LiV2ZnO6 [R3, No. 146] was studied in r²SCAN, where its largest spin moment on one atom equals 0.850 μB.

Within HSE, olivine lithium ferrophosphate (remark: not the ground state) is found to have a largest spin moment on one atom of 3.700 μB. In experiments on it, the ordered moment is 4.09 μB (olivine, orthorhombic, for Fe, quoted from earlier work).

cubic CsMnF3 [Pm-3m] was studied in LDA+U, where its largest spin moment on one atom equals 4.661 μB. Measurements on it find an ordered moment of 4.77 μB (for Mn, 10 K, neutron powder diffraction).

YCr9Si4 [I4/mcm] was studied in GGA-PBE, where its largest spin moment on one atom equals 0.000 μB.

Within GGA-PBE, rhodochrosite (manganese(II) carbonate) [R-3c, No. 167] is found to have a largest spin moment on one atom of 4.194 μB. In experiments on it, the ordered moment is 5 μB (calcite, for Mn).

Within r²SCAN, NaCr3Fe2O8 [R-3m] is found to have a largest spin moment on one atom of 3.950 μB.

HfNbTi2O8 [Pm] was studied in revTPSS, where its largest spin moment on one atom equals 0.297 μB.

Within WC, NaFeO2 (sodium ferrite) [R-3m, No. 166] (spin-polarized, FM) is found to have a largest spin moment on one atom of 0.926 μB. When NaFeO2 (β, Pna21) is measured, the ordered moment is 4.2 μB (for Fe, 290 K).

CdCoF4 [Cmmm, No. 65] was studied in PBEsol+U, where its largest spin moment on one atom equals 2.836 μB.

NiPSe3 (nickel phosphorus triselenide) [C2/m, No. 12] was studied in rev-vdW-DF2, where its largest spin moment on one atom equals 0.883 μB.

MnAs2O6 [P-31m, No. 162] ([11-20] axis strained uniaxially by -1.6%) was studied in GGA-PBE, where its largest spin moment on one atom equals 4.519 μB, its energy relative to the unstrained cell equals 2.293 meV/atom and its uniaxial stress, positive in tension equals -4.038 GPa.

Within PBE+U, Na2ZnFeF7 [Ima2, No. 46] is found to have a largest spin moment on one atom of 4.430 μB.